{"compound": "La3PbC", "space_group": "R-3m", "system": "bismuth replacing lead, 1 in 7", "method": "DFT (PBEsol)", "density of states within about 0.4 eV of the Fermi energy [states/eV per atom]": 0.613}
{"compound": "CaMg4Rh", "space_group": "Pmma", "system": "neutral O interstitial, 48-atom cell", "method": "r2SCAN meta-GGA", "density of states within about 0.4 eV of the Fermi energy [states/eV per atom]": 0.485}
{"compound": "Y6RuSb2", "space_group": "P-62m", "system": "neutral ruthenium interstitial, 27-atom cell, from the pure elements", "method": "r2SCAN+SOC", "remark": "doubtful: it includes the strain energy of another functional's geometry", "formation enthalpy [eV]": 0.38}
{"compound": "Cd6S5Se", "space_group": "Cm", "system": "neutral sulfur vacancy (site 2 of 5), 36-atom cell, from the pure elements", "method": "MS2", "remark": "doubtful: it includes the strain energy of another functional's geometry", "formation enthalpy [eV]": 2.79}
{"compound": "Heusler TiCo2Al", "space_group": "Fm-3m", "experimental value": "ordered moment 0.35 μB (for Co)", "method": "optB88-vdW", "density of states within about 0.4 eV of the Fermi energy [states/eV per atom]": 0.587, "spin polarization near the Fermi level [%]": 39.21, "max. atomic spin moment ms [μ_B]": 0.564}
{"compound": "hexagonal LaBr3", "space_group": "P63/m", "system": "(0001) surface, 6.7 Å film", "method": "DFT (PBEsol)", "ionization energy [eV]": 6.42}
{"compound": "Ag2TeS", "space_group": "Cmc21", "system": "neutral silver vacancy (next to 2 S), 32-atom cell", "method": "r2SCAN+D4", "density of states within about 0.4 eV of the Fermi energy [states/eV per atom]": 0.136}
{"compound": "Cs3ClBr2", "space_group": "P-3m1", "system": "neutral Cs vacancy (next to 3 Br and 3 Cl), 24-atom cell", "method": "PBEsol+D3(BJ)", "calculated largest Eg near the Fermi energy [eV]": 4.478, "calculated energy separation between the highest filled and lowest empty states [eV]": 0.000}
{"compound": "Cd3Zn3SSe5", "space_group": "P1", "system": "neutral sulfur interstitial, 24-atom cell, from the pure elements", "method": "WC", "remark": "doubtful: it includes the strain energy of another functional's geometry", "formation enthalpy [eV]": 1.37}
{"compound": "Hg2Zn5S6Te", "space_group": "R3m", "system": "neutral zinc vacancy (site 5 of 5), 42-atom cell", "method": "DFT-LDA", "calculated energy separation between the highest filled and lowest empty states [eV]": 0.000}
{"compound": "BaAg2BSe4", "space_group": "I-42m", "system": "(100) facet, 6.8 Å film", "method": "HISS", "calculated band gap Eg [eV]": 0.00}
{"compound": "Ca3MnCo2Ru3P6", "space_group": "F222", "method": "SOGGA11", "remark": "doubtful: it includes the strain energy of another functional's geometry", "formation energy per atom [eV atom⁻¹]": -0.91}
{"compound": "NiMoF6", "space_group": "R-3", "system": "neutral interstitial copper atom, 32-atom cell, from the pure elements", "method": "DFT (PBEsol)", "formation enthalpy [eV]": 2.31}
{"compound": "RhCo2Ni3Al6", "space_group": "Amm2", "system": "palladium replacing cobalt (site 2 of 2), 1 in 4", "method": "r2SCAN meta-GGA", "density of states within about 0.4 eV of the Fermi energy [states/eV per atom]": 0.378, "spin polarization near the Fermi level [%]": 0.24, "max. atomic spin moment ms [μ_B]": 1.128}
{"compound": "AsSeCl", "system": "2D form", "method": "PBEsol+D3(BJ)", "remark": "doubtful", "ionization energy [eV]": 5.67}
{"compound": "NbWCrN3", "space_group": "Cm", "system": "neutral W vacancy, 24-atom cell", "method": "r2SCAN meta-GGA", "density of states within about 0.4 eV of the Fermi energy [states/eV per atom]": 0.354, "spin polarization near the Fermi level [%]": -5.69, "net spin magnetic moment per cell [μ_B]": 0.969, "max. atomic spin moment ms [μ_B]": 2.635}
{"compound": "Hf2SnS6", "space_group": "P-31m", "system": "2D form, 1 layer", "method": "HSE12s", "calculated smallest valence-to-conduction band gap at the same k-point [eV]": 2.188}
{"compound": "Fe3PtPd2", "space_group": "Pmmm", "system": "neutral iron-on-platinum antisite defect, 36-atom cell, from the pure elements", "method": "DFT (PBEsol)", "formation enthalpy [eV]": 0.90}
{"compound": "BaGdO3", "space_group": "R-3c", "system": "(10-10) facet, 3.6 Å film", "method": "HSE06 hybrid DFT", "net magnetic moment μ [Bohr magnetons per atom]": 1.20}
{"compound": "Pt14BiSi20", "space_group": "P1", "system": "close pair", "method": "PET-OMAD-S (machine-learned potential)", "remark": "doubtful: the cells may differ in a second way, such as a distortion that only some of them made, so their differences needn't come from the stated change", "energy change ΔE on forming the pair from isolated defects [eV]": 0.102}
{"compound": "Ru5Pt4", "space_group": "I4/mmm", "system": "(001) facet, 5.7 Å film", "method": "r2SCAN meta-GGA", "calculated band gap Eg [eV]": 0.00}
{"compound": "AgGaTe2 (silver gallium telluride)", "space_group": "I-42d", "system": "platinum replacing silver, 1 in 10", "method": "r2SCAN meta-GGA", "lattice parameter a [Å]": 6.348, "lattice parameter c [Å]": 12.07, "average distance from the dopant site to its 4 nearest neighbors [Å]": 2.626, "change in average atomic volume [%]": -0.937}
{"compound": "MgHfPtPd", "space_group": "F-43m", "system": "(110) surface, 4.6 Å film", "method": "HSE06 hybrid DFT", "calculated band gap Eg [eV]": 0.00}
{"compound": "YScCTe", "space_group": "P63mc", "system": "(11-20) surface, 9.2 Å film", "method": "GAM", "EA [eV]": 3.93}
{"compound": "Co3Ge2", "space_group": "R-3m", "system": "(10-11) facet, 4.2 Å film", "method": "r2SCAN meta-GGA", "calculated band gap Eg [eV]": 0.00}
{"compound": "BaCuSe2", "space_group": "P4/nmm", "system": "(100) surface, 9.1 Å film", "method": "r2SCAN meta-GGA", "vacuum work function [eV]": 4.71}
{"compound": "CuHgInTe3", "space_group": "Cm", "system": "(010) surface, 4.4 Å film", "method": "HSE06 hybrid DFT", "EA [eV]": 3.42}
{"compound": "BaCdOPo", "space_group": "P63mc", "system": "(11-20) facet, 4.5 Å film", "method": "DFT (PBEsol)", "ionization energy [eV]": 4.55}
{"compound": "TiNi4P2", "space_group": "P42/mnm", "method": "DFT (PBEsol)", "elastic stiffness c33 [GPa]": 311.1, "elastic stiffness c44 [GPa]": 99.46, "VRH Poisson's ratio": 0.332, "longitudinal sound speed in the polycrystalline material [km/s]": 6.748, "aggregate shear-wave velocity VS [km/s]": 3.385, "Debye characteristic temperature from elastic data [K]": 502.3}
{"compound": "CaCu2Sb2O4Se2", "space_group": "I4/mmm", "system": "neutral selenium interstitial, 44-atom cell, from the pure elements", "method": "HSE06+D3(BJ)", "remark": "doubtful: it includes the strain energy of another functional's geometry", "formation enthalpy [eV]": 0.65}
{"compound": "RhCo3Ni2Al6", "space_group": "C2/m", "method": "HSEsol", "density of states within about 0.4 eV of the Fermi energy [states/eV per atom]": 0.213, "spin polarization near the Fermi level [%]": 21.67, "max. atomic spin moment ms [μ_B]": 1.337}
{"compound": "ZrBrCl", "system": "2D form", "method": "DFT-LDA", "ionization energy [eV]": 4.62}